Simulation summary

We ran DFT-r2SCAN on RbKCl₂F₁₂ (#148) (+2% isotropic strain within the (112̄0) plane) and found that its calculated electronic band gap is 3.5 eV.
Measurements on CaSi2 (P-3m1) find a volume of 22.25 Å³/atom (diffraction). When CaSi2 (I41/amd) is calculated with DFT (LDA), the volume is 19 Å³/atom.
When MgCu₂Zn₃O₆ (magnesium copper zinc oxide) (#157) is calculated with MACE-MPA-0 (machine-learned potential), the volume is 12 Å³/atom.
When PbSnS₃ (lead tin sulfide) (#63) is calculated with r2SCAN+SOC, the volume is 24 Å³/atom.
We ran DFT-r2SCAN on Rb₂Sn₂PBi (#156) and found that its enthalpy of formation is -0.3 eV atom⁻¹.
When AlB2As3 (P63mc) is calculated with DFT-r2SCAN, the calculated lowest direct bandgap is 0.797 eV.
When CrAuSe₄ (chromium gold selenide) (#10) (++− spin pattern) is calculated with DFT-HSE06, the total magnetic moment per atom is 0.2 Bohr magnetons per atom.
We ran rev-vdW-DF2 on ZrSn3S5Te3 (P3m1) (at 0.5 GPa) and found that its calculated electronic band gap is 0.0 eV.
We ran MACE-MPA-0 (machine-learned potential) on intermetallic NbMo₆ (#166) and found that its enthalpy of formation is -0.1 eV atom⁻¹.
When YPb3 (Pm-3m) is calculated with LDA (VWN) (remark: doubtful), the D(E) averaged from about 0.2 eV below to about 0.2 eV above E_F is 0.568 states/eV per atom and the mean carrier speed at the Fermi energy is 5.834 10⁵ m/s.
When Ca₃CoNb₂O₉ (calcium cobalt niobium oxide) (#164) is calculated with PBEsol+DMFT, the long-time d-shell moment in the paramagnet (maximum over sites) is 2.794 μB and the maximum short-time (τ = 0) d-shell moment is 2.842 μB.
When K₂CuAuC₄ (potassium copper gold carbide) (#123) is calculated with PET-MAD-S 1.6+D3(BJ) (machine-learned potential), the incompressibility is 37 GPa.
In the lab, unstrained CdTe (F-43m) shows a band gap of 1.44 eV (298 K). When cadmium telluride (#136) (under +2.25% shear between [001] and [110]) is calculated with DD-RSH-CAM, the calculated lowest direct bandgap is 1.678 eV.
When TaW₃Te₈ (tantalum tungsten telluride) (#187) is calculated with DFT-r2SCAN, the calculated electronic band gap is 0.0 eV.
We ran PET-OMAD-S (machine-learned potential) on Ga2InPAs2 (Imm2) and found that its enthalpy of formation is -0.3 eV atom⁻¹.
When intermetallic La₄RhAg₃ (#25) (-2.25% isotropic strain within the (100) plane) is calculated with DFT-r2SCAN, the strain component in the direction normal to (100) is 3.133 %.
When intermetallic Rh₃Ir (#194) is calculated with DFT-PBEsol, the volume is 14 Å³/atom.
We ran SevenNet-0 (machine-learned potential) on Rb2MnFeC6N6 (Fm-3m) and found that its incompressibility is 77 GPa.
When intermetallic YCo₅ (#191) (+2% strain applied along the [112̄0] axis) is calculated with r2SCAN+rVV10, the calculated electronic band gap is 0.0 eV.
Measurements on IrGe (Pnma) find a Debye temperature of 158 K (orthorhombic MnP-type, ceramic, calorimetric, low-temperature specific heat fit below 6 K). We ran DFT-HSE06 on IrGe (iridium germanide) (#62) and found that its elastic-constant Debye temperature T_D is 274.8 K.
We ran EV93 on SrAu2GeS4 (I222) and found that its absorption edge at α = 10 μm⁻¹ is 2.546 eV, its reflectance (589 nm) is 24.70 %, its 589 nm refractive index is 2.976, its k at 589 nm is 0.028, its 193 nm refractive index is 2.330 and its k at 193 nm is 1.826.
We ran MACE-MPA-0 (machine-learned potential) on intermetallic SrAg₃Ga (#107) (remark: doubtful: it relaxed to a cell whose proportions differ from the given one's by over 8%) and found that its enthalpy of formation is -0.3 eV atom⁻¹.
We ran PBEsol+SOC on CoTi₂Te₄ (cobalt titanium telluride) (#12) and found that its D(E) averaged from about 0.2 eV below to about 0.2 eV above E_F is 0.715 states/eV per atom.
When Sr2Zn3Al5 (P-4m2) is calculated with PBEsol+D3(BJ) (remark: doubtful: it includes the strain energy of another functional's geometry), the enthalpy of formation is -0.2 eV atom⁻¹.
When Sc3CoCu2 (P4/mmm) is calculated with DFT (LDA), the total magnetic moment per atom is 0.0 Bohr magnetons per atom.
We ran PET-MAD-S 1.6 (machine-learned potential) on In₆Se₅ (indium selenide) (#12) and found that its volume is 26 Å³/atom.
When In₅GaSb₅As (#156) (+1.5% isotropic strain within the (0001) plane) is calculated with DFT-PBEsol, the volume is 33 Å³/atom.
We ran SCAN+rVV10 on intermetallic Ti₆PtIn (#200) (P = 6 GPa) and found that its D(E) averaged from about 0.2 eV below to about 0.2 eV above E_F is 1.023 states/eV per atom.
We ran DFT-PBEsol on AgNiF₄ (silver nickel fluoride) (#14) (↑↑↓↓ spin order) and found that its calculated electronic band gap is 0.0 eV.
We ran DFT-r2SCAN on RbCoC₄O₄ (#82) (cell parameters taken from CsCoC₄O₄) and found that its calculated electronic band gap is 4.1 eV.
We ran DFT-PBEsol on CoPd (R-3m) and found that its lattice constant a is 2.637 Å, its unit-cell parameter c is 12.68 Å, its calculated density is 10.78 g/cm³, its nearest-neighbor distance averaged over all atoms is 2.605 Å, its shortest center-to-vertex distance in the Pd coordination polyhedron is 2.605 Å and its longest Pd bond length in the first coordination shell is 2.637 Å.
We ran MACE-MPA-0 (machine-learned potential) on Ga₆O (gallium oxide) (#166) (remark: without LO-TO splitting) and found that its highest-frequency Γ mode without LO–TO splitting is 506 cm^-1.